DFT results

| crystal | space group | system | measured | theory | remark | result |
|---|---|---|---|---|---|---|
| NaFe₂AgF₇ | Imma | - | - | DFT (r2SCAN) | - | maximum local spin moment 4.190 μB |
| Ga₅NP₂As₂ | R3m | - | - | PET-OMAD-S (machine-learned potential) | - | softest optical mode frequency at q = 0 (negative if unstable) 43.85 cm⁻¹ |
| CaTiO₃ (calcium titanium trioxide) | Amm2 | - | CaTiO3 (orthorhombic perovskite, Pnma): smallest direct gap 3.5 eV (Gamma-Gamma, approximate) | RPBE | - | computed minimum direct energy gap 3.074 eV |
| Li₄Fe₃CoO₈ | C2/m | - | - | PBE+U | - | unit cell dimension a 10.30 Å; cell length b 5.885 Å; lattice parameter c 5.091 Å; β angle of the conventional unit cell 109.3 deg |
| Pt₅Ni₃ | Cmm2 | -1% (100) biaxial strain | - | MEAM (force field) | - | elastic strain energy 2.826 meV per atom; average in-plane stress (σxx + σyy)/2 (tensile > 0) -3.335 GPa |
| Zn₂SbBr | R3m | - | - | DFT (LDA) | - | elastic stiffness c33 52.51 GPa; elastic stiffness c44 9.93 GPa |
| Ge4S2SeTe | I-4m2 | - | - | DFT (r2SCAN) | - | enthalpy of formation -0.06 eV atom⁻¹ |
| HfSiO₄ (hafnium(IV) silicate) | F4̄3m | - | HfSiO4 (I41/amd): volume 10.73 Å³/atom (diffraction) | r2SCAN+D3(BJ)-ATM | - | V/N 22.9 Å^3/atom |
| ordered Si₀.₇₅Ge₀.₂₅O₂ | C2 | - | - | rigid-ion Morse (force field) | - | V/N 14.5 Å^3/atom |
| TaVO5 | P21/m | at 1.5 GPa | - | DFT (r2SCAN) | doubtful | electron effective mass m* 3.03 m_0 |
| CoNiRh₄S₈ | F4̄3m | - | - | MACE-MPA-0 (machine-learned potential) | - | arithmetic mean of the Voigt and Reuss shear moduli 40.54 GPa; Hill Young's modulus EH 107.5 GPa; elastic stiffness c11 161.5 GPa; elastic stiffness c12 73.47 GPa; elastic stiffness c44 38.38 GPa |
| HfSnO₄ | Cmmm | +1% (001) biaxial strain | - | hybrid DFT (HSE06) | - | computed minimum direct energy gap 3.757 eV |
| TaO2 | I41/a | - | - | MACE-MPA-0 (machine-learned potential) | - | V/N 11.9 Å^3/atom |
| Pb₂SeCTe₅ | P3m1 | - | - | hybrid DFT (HSE06) | doubtful: the step to a band edge, which was taken from another method's bands, may not hold here | computed VBM–CBM gap 0.00 eV |
| cubic perovskite KNiF3 | Pm-3m | +0.75% biaxial strain in the (001) plane | - | PBEsol+U | not the ground state | V/N 13.0 Å^3/atom |
| Cu₆Hg₃As₄S₁₂ | R3 | - | - | r2SCAN+D3(BJ) | - | electron effective mass m* 0.14 m_0 |